Simulation summary

Ta1 V2 (Cmmm, #65), -0.8% uniaxial strain along [100]; PET-OMat-S (machine-learned potential); average volume per atom 15.1 Å³ per atom; vs lab value: unstrained Ta1 V2 (Fd-3m): volume = 15.29 Å³/atom (diffraction)
K1 Nb1 O6 Sc2 (R3, #146); DFT-PBEsol; average volume per atom 12.7 Å³ per atom
TaNb3B4 (Pm-3m); DFT-PBEsol; average volume per atom 11.9 Å³ per atom
C2 Cl1 F1 La2 N4 (Pm, #6); PET-MAD-S 1.6 (machine-learned potential); average volume per atom 15.3 Å³ per atom
copper gallium ditelluride (P-4m2, #115); mBEEF; average volume per atom 27.0 Å³ per atom
zinc-blende cadmium(II) selenide (F-43m, #216); rev-vdW-DF2; average volume per atom 29.1 Å³ per atom; vs lab value: CdSe (P63mc): volume = 28.05 Å³/atom (diffraction)
Nb1 O5 V1 (P4/nmm, #129); DFT-r2SCAN; average volume per atom 13.4 Å³ per atom
Cr2 Pd3 Pt5 (Pm, #6), spins ferromagnetic; r²SCAN+rVV10; average volume per atom 14.7 Å³ per atom
Pd1 Pt7 (Fm-3m, #225), +1.5% biaxial strain in the (001) plane; DFT-r2SCAN; average volume per atom 15.4 Å³ per atom
ordered Hg0.2Mg0.8S (I-4, #82), +4.5% uniaxial strain along [110]; CHGNet 0.3.0 (machine-learned potential); average volume per atom 24.1 Å³ per atom
Mn1 O1 Se1 Tl1 (P4/nmm, #129); PET-OMat-S (machine-learned potential); average volume per atom 23.5 Å³ per atom
Ag3 Al4 Mg2 Pd1 (P1, #1), +1.6% uniaxial strain along [100]; DFT-PBEsol; average volume per atom 16.9 Å³ per atom
ordered Sn0.5Si2.5N4 (F-43m, #216); DFT-PBEsol; average volume per atom 9.1 Å³ per atom
Ga6AlAs6Sb (R3m); PET-MAD-S 1.6 (machine-learned potential); average volume per atom 23.7 Å³ per atom
Ni5 Pt1 Si3 (Amm2, #38); r²SCAN+rVV10; average volume per atom 11.6 Å³ per atom
rubidium hydroselenide (P21/m, #11); DFT-HSE06; average volume per atom 30.2 Å³ per atom
Mo4 Pt4 Ru4 Ta1 W3 (Immm, #71), -4.5% biaxial strain in the (001) plane; DFT-r2SCAN; average volume per atom 14.3 Å³ per atom
Ba1 Fe1 O6 Pt1 (P-31c, #163); MACE-MPA-0 (machine-learned potential); average volume per atom 15.4 Å³ per atom
carbon dioxide (P42/mnm, #136), at 2 GPa; r²SCAN+D3(BJ); average volume per atom 12.2 Å³ per atom; vs lab value: CO2 (Pa-3) at ambient pressure: volume = 14.82 Å³/atom (150 K, diffraction)
α-Y2Si2O7 (P-1), -0.5% uniaxial strain along [001]; DFT-PBEsol; average volume per atom 11.8 Å³ per atom; vs lab value: unstrained Y2Si2O7 (P-1): volume = 11.89 Å³/atom (diffraction)
As1 I1 Te1 (P21/m, #11); HSE06+D3; average volume per atom 33.2 Å³ per atom
Lu2 Ni2 Zn1 (Immm, #71); optPBE-vdW; average volume per atom 17.7 Å³ per atom
Pt3 S3 Se5 Sn1 (Pm, #6), -1% biaxial strain in the (001) plane; r²SCAN+D3(BJ); average volume per atom 21.6 Å³ per atom
Cd5 Hg1 S5 Te1 (P3m1, #156), at 4 GPa; DFT-r2SCAN; average volume per atom 25.4 Å³ per atom